| Crystal | Space group | Case | Functional | Remark | Result | experiment |
|---|---|---|---|---|---|---|
| Cs2Ga2TeS3 | P1 | - | PET-OMat-S+D3(BJ) (machine-learned potential) | - | formation energy -1.0 eV/atom | - |
| CoNi2Si6(100) surface | I4/mmm | 5.7 Å film | PW91 | - | work function 4.9 eV | - |
| Ni6InSnBiSb | Pmm2 | - | revPBE | doubtful: it includes the strain energy of another functional's geometry | energy of mixing from Ni6In2BiSb and Ni6Sn2BiSb in the Pmm2 structure -3.485 meV/atom | - |
| HfO2 | P42/nmc | (100) surface, 8.9 Å film | PBEsol | - | electron affinity 1.8 eV | HfO2 (phase not stated): electron affinity = 2.7 eV |
| WGeSi | Cm | Al substituting for Ge (site 2 of 5), 1 in 15 | PBE | - | density of states within about 0.4 eV of the Fermi level 0.215 states/eV per atom | - |
| titanium disulfide | P-3m1 | - | LDA (VWN) | - | mean Fermi velocity 3.568 10⁵ m/s | - |
| Al4PAs3 | R3m | Ga substituting for Al (site 1 of 4), under +3% of biaxial strain in the (0001) plane ({111} on the underlying cubic axes), 1 in 16 | LDA | doubtful: it includes the strain energy of another functional's geometry | substitution energy 0.4 eV | - |
| barium titanate | Pm-3m | - | LDA | - | volume 12 Å³/atom | volume = 12.86 Å³/atom (diffraction) |
| LiAuI4 | P2_1/c | nanosheet, 2 layers | HSE06@PBE | - | calculated band gap 1.3 eV | - |
| Sb8Se6TeS5 | - | nanosheet | PBE | - | hole mass (harmonic mean over directions) 0.589 m_e | - |
| Sn5C4Ge | Cm | neutral C-site vacancy (site 1 of 4), 30-atom cell | LDA | - | density of states within about 0.4 eV of the Fermi level 0.188 states/eV per atom | - |
| clinoenstatite-type magnesium metagermanate(001) surface | - | 7.7 Å film | HSE06@PBE | - | ionization potential 7.8 eV | - |
| Ta4NbC5(100) surface | C2/m | 4.6 Å film | r2SCAN | - | density of states within about 0.2 eV of the Fermi level 0.371 states/eV per atom | - |
| tetragonal tungsten disilicide(001) surface | - | 7.8 Å film | r²SCAN+SOC | - | work function 4.6 eV | WSi2 (I4/mmm): work function = 4.7 eV (approximate mid-value of reported values) |
| B20 AlPt | - | neutral Al antisite on the Pt site, 32-atom cell, Pt-rich | LAK | doubtful: it includes the strain energy of another functional's geometry | formation energy 4.2 eV | - |
| vanadium aluminum carbide MAX phase | - | Hg on the Al site, 1 in 8 | PBEsol | doubtful | substitution energy 0.9 eV | - |
| Al5N3As2 | I-4m2 | - | r²SCAN+rVV10 | doubtful: the gap is so narrow that the bands may be crossed or inverted | calculated smallest direct gap 0.301 eV | - |
| Ni2AlAs(010) surface | Pmn2_1 | 10.8 Å film | LDA | - | surface energy 2.4 J/m2 | - |
| chalcopyrite lithium indium telluride | - | - | MACE-MPA-0+D3(BJ) (machine-learned potential) | - | volume 32 Å³/atom | - |
| Ti2SeS | P-6m2 | - | PET-OMat-S (machine-learned potential) | - | formation energy -1.3 eV/atom | - |
| PbGe7 | Pmm2 | Sb on the Ge site (site 4 of 5), 1 in 28 | PBEsol | - | density of states within about 0.4 eV of the Fermi level 0.152 states/eV per atom | - |
| ferroelectric lithium tantalate(11-20) surface | - | 10.3 Å film | PBE | - | ionization potential 6.8 eV | - |
| YSc2InN4 | I-4m2 | neutral In-site vacancy, under -0.75% of biaxial strain in the (001) plane, 40-atom cell | HSE06 | doubtful: the moment doesn't fit the electron count, so bands are partly filled on this k-mesh | calculated widest gap near the Fermi level 1.181 eV; calculated gap between filled and empty levels 0.000 eV; net spin moment of the cell 1.998 μB; largest spin moment on one atom 0.215 μB | - |
| Ga2NAs | P3m1 | (11-20) surface, 3.6 Å film | PET-MAD-S 1.6 (machine-learned potential) | - | surface energy 0.1 J/m2 | - |
| alpha-quartz germanium dioxide | - | - | RPBE | - | volume 15 Å³/atom | volume = 13.53 Å³/atom (diffraction) |
| HfTaNbC3 | I4mm | - | revPBE | - | density of states within about 0.4 eV of the Fermi level 0.319 states/eV per atom | - |
| SnGe4 | C2/m | - | r2SCAN | - | volume 25 Å³/atom | - |
| BiSb3Se2Te4 | Pm | nanosheet, 2 layers | HSE06@PBE | - | electron affinity 4.2 eV | - |
| CaPbMg4S6O24 | P-3 | - | LAK | doubtful: it includes the strain energy of another functional's geometry | formation energy -2.2 eV/atom | - |
| GeSi2N4 | Cc | neutral Li interstitial, 28-atom cell, from the pure elements | SevenNet-l3i5 (machine-learned potential) | - | formation energy 2.0 eV | - |
| RbSmTe2(11-20) surface | R-3m | 4.6 Å film | CHGNet 0.3.0 (machine-learned potential) | - | surface energy 0.3 J/m2 | - |
| Cd3Se2Te | P6_3mc | - | HSE06@PBE | - | calculated band gap 0.8 eV | - |